Simulation summary

[HSEsol] Cu4SnGeS6 (P1), 2 + 2 superlattice: calculated band gap = 0.81 eV
[PBEsol] wurtzite GaAs (P6_3mc): conduction-band effective mass = 0.03 m0 [experiment: GaAs (phase not stated): electron mass = 0.067 m_e (zone centre)]
[SevenNet-0 (machine-learned potential)] Pd2AlCu (Pmma), 2 + 2 superlattice: B0 = 158 GPa
[BLYP] cubic perovskite CaZrO3: cell volume per atom = 14.5 Å^3/atom [experiment: volume = 12.99 Å³/atom (diffraction)]
[r2SCAN+D3(BJ)] NbSeS (R3m), 1 + 1 superlattice: C33 = 54.55 GPa, C44 = 12.34 GPa, Voigt-Reuss-Hill Poisson ratio ν_VRH = 0.254
[HSE06] LiCo2Si (Fm-3m): electronic DOS in a window of about ±0.4 eV centered on the Fermi energy = 0.242 states/eV per atom, G_Hill = 145.7 GPa, E_Hill = 350.8 GPa, C11 = 377.5 GPa, C12 = 107.2 GPa, C44 = 153.3 GPa
[PBEsol] NaLaNiCuAs2 (P-6m2), 2 + 2 superlattice: electronic DOS in a window of about ±0.4 eV centered on the Fermi energy = 0.528 states/eV per atom, G_Hill = 35.06 GPa, E_Hill = 86.97 GPa, C11 = 157.2 GPa, C12 = 68.55 GPa, C13 = 25.73 GPa
[PET-OMAD-S (machine-learned potential)] ZrTiGe (P4/nmm): B0 = 118 GPa
[PBEsol] Ag2Au2SnGeO4 (P-1), 2 + 2 superlattice: conduction-band effective mass = 0.52 m0
[TPSS] GaAlSeS (P3m1): harmonic mean of the directional hole effective masses = 0.588 m0
[PBEsol] Ni3Li (Pm-3m): calculated band gap = 0.00 eV
[PBEsol] MnCoGe (Pnma) (remark: doubtful: two programs disagree under PBEsol): k (589 nm) = 3.484
[HSE06] InP (P4_2/mnm): cell volume per atom = 27.1 Å^3/atom [experiment: InP (F-43m): volume = 25.41 Å³/atom (diffraction)]
[LDA] V2SiGeO4 (R-3m), 1 + 1 superlattice: electronic DOS in a window of about ±0.4 eV centered on the Fermi energy = 0.590 states/eV per atom
[HSE06] BaSrPb2Br2 (R-3m), 2 + 2 superlattice (remark: doubtful: it includes the strain energy of another functional's geometry): ΔEf = -1.40 eV/atom
[HSE06] wolframite-type MnMoO4: largest on-site spin moment = 4.509 Bohr magnetons
[HSE06] Sr2FeCuO4 (C2/m), 2 + 2 superlattice (remark: not the ground state): conduction-band effective mass = 0.86 m0
[rMS-RPBEl] L12 Pt3Sn (Pm-3m) (remark: doubtful: it includes the strain energy of another functional's geometry): ΔEf = -0.40 eV/atom [experiment: formation enthalpy = -200.8 kJ/mol (298 K, direct calorimetry)]
[LAK] Ru2Al3 (I4/mmm) (remark: doubtful: it includes the strain energy of another functional's geometry): ΔEf = -0.81 eV/atom
[PET-OMat-S (machine-learned potential)] CaCoAuSiGe (Imm2), 1 + 1 superlattice: B0 = 86 GPa
[r2SCAN+rVV10] FePtNiCu (I-4m2): net spin moment = 1.04 μ_B/atom
[revTPSS] KNaYb2Se4 (P-6m2), 1 + 1 superlattice: conduction-band effective mass = 0.51 m0
[r2SCAN] Sc2Fe2CoAl (C2/m): electronic DOS in a window of about ±0.4 eV centered on the Fermi energy = 0.654 states/eV per atom, electron spin polarization in an energy window around EF = -16.81 %, largest on-site spin moment = 2.204 Bohr magnetons
[MACE-MPA-0 (machine-learned potential)] Ti2CrCo (P4/mmm): C44 = 49.64 GPa, Voigt-Reuss-Hill Poisson ratio ν_VRH = 0.347, longitudinal acoustic velocity (polycrystalline average) = 6.183 km s⁻¹, S-wave velocity of the polycrystalline material = 2.994 km s⁻¹, θD^el = 422.0 K
[PET-OMat-S (machine-learned potential)] HfZr3Ti3In (P3m1), 2 + 2 superlattice: B0 = 92 GPa
[PBEsol] VPdAu (Pmmm), 1 + 1 superlattice: electronic DOS in a window of about ±0.4 eV centered on the Fermi energy = 0.831 states/eV per atom
[rVV10] 1T-HfTe2 (P-3m1): lattice parameter a = 4.012 Å, lattice constant c = 6.746 Å, ρ = 7.659 g/cm³, mean nearest-neighbor separation = 2.919 Å, mean Hf–neighbor distance (6 nearest neighbors) = 2.919 Å [experiment: a = 3.951, c = 6.658 Å]
[mBEEF] SrRhNiBiSb (P4/nmm), 1 + 1 superlattice (remark: doubtful: it includes the strain energy of another functional's geometry): ΔEf = -0.63 eV/atom
[PBEsol] Ti2Zn3Rh3 (R-3m), 2 + 2 superlattice: cell volume per atom = 14.0 Å^3/atom
[r2SCAN] ScAg4Sn (F-43m): ΔEf = -0.07 eV/atom
[PET-MAD-S 1.6 (machine-learned potential)] SrLaAu4Sn4 (P4mm), 1 + 1 superlattice: maximum zone-centre phonon frequency ω_max of the modelled cell = 189.4 cm⁻¹
[BLYP] LiPd2 (Fd-3m): cell volume per atom = 17.8 Å^3/atom